- CN2O2Y2(11-20) surface (#164), 3.7 Å film: HSE12 calculated minimum vertical band gap 4.965 eV
- CdHg2Se2Te (Cmc21), (110) surface, 6.6 Å film: DFT-PBEsol calculated minimum vertical band gap 1.247 eV
- CdPb4S5(110) surface (#79), 12.9 Å film: hybrid DFT (HSE06) calculated minimum vertical band gap 2.033 eV
- Sr2MgBi2 (Cmc21), (110) surface, 14.1 Å film: r2SCAN+D3(BJ)-ATM calculated minimum vertical band gap 0.747 eV
- Cl3IPdRb2 (#38): sX-LDA calculated minimum vertical band gap 2.001 eV
- AgF2(100) surface (#140), 8.3 Å film: HISS+SOC calculated minimum vertical band gap 1.146 eV; vs measured: bulk AgF2 (alpha-AgF2, Pbca): band gap 2.2 eV (ceramic, spectroscopic ellipsometry)
- Al2CaSe4(100) surface (#97), 7.4 Å film: SCAN calculated minimum vertical band gap 3.428 eV
- Hg2Zn3Te5 (Cm), (010) surface, 6.6 Å film: HSEsol calculated minimum vertical band gap 1.980 eV
- SrTaF7 (P21/m), (010) surface, 3.6 Å film: DFT (LDA) calculated minimum vertical band gap 5.680 eV
- TeSe5 (C2), (100) surface, 10.5 Å film: DFT (LDA) calculated minimum vertical band gap 0.864 eV
- BMg3N3(110) surface (#123), 10.9 Å film: hybrid DFT (HSE06) calculated minimum vertical band gap 1.868 eV
- BaBiCu(11-20) surface (#187), 9.3 Å film: hybrid DFT (HSE06) calculated minimum vertical band gap 0.784 eV
- Pb3Sn2SeTe4 (I4/mmm), (100) surface, 8.9 Å film: hybrid DFT (HSE06) calculated minimum vertical band gap 0.943 eV
- O4SiZn2(101) surface (#121), 4.0 Å film: hybrid DFT (HSE06) calculated minimum vertical band gap 4.655 eV; vs measured: bulk O4SiZn2 (willemite, R-3): band gap 5.4 eV
- Ag2O4Se(001) surface (#70), 6.3 Å film: DFT (r2SCAN) calculated minimum vertical band gap 1.572 eV
- GeMgO6Y2(11-20) surface (#148), 5.4 Å film: r2SCAN+rVV10 calculated minimum vertical band gap 3.785 eV
- ClCs2HO, (010)-oriented film, about 9 Å thick (on the ordered crystal's own axes), with Tl for the outermost Cs: DFT (r2SCAN) calculated minimum vertical band gap 3.995 eV
- Ag2GaInTe4(100) surface (#121), 12.5 Å film: DFT (r2SCAN) calculated minimum vertical band gap 0.949 eV; vs measured: AgGa0.5In0.5Te2 (alloy, I-42d): band gap 1.16 eV (film, 295 K, optical absorption edge)
- BiInPd2Ti2 (#122): hybrid DFT (HSE06) calculated minimum vertical band gap 0.662 eV
- KNaZnSe2 (C2/c), (001) surface, 5.4 Å film: HSE12s calculated minimum vertical band gap 2.872 eV
- BaZrPd2Sb2 (P-3m1), (11-20) surface, 9.1 Å film: DFT (r2SCAN) (remark: doubtful: the gap is so narrow that the bands may be crossed or inverted) calculated minimum vertical band gap 0.117 eV
- LiNaO2(11-20) surface (#194), 8.2 Å film: r2SCAN+D4 calculated minimum vertical band gap 2.170 eV
- HNSr (#107): hybrid DFT (HSE06) calculated minimum vertical band gap 3.061 eV
- Ba4PoI4 (C2/m), (110) surface, 9.2 Å film: N12 calculated minimum vertical band gap 0.201 eV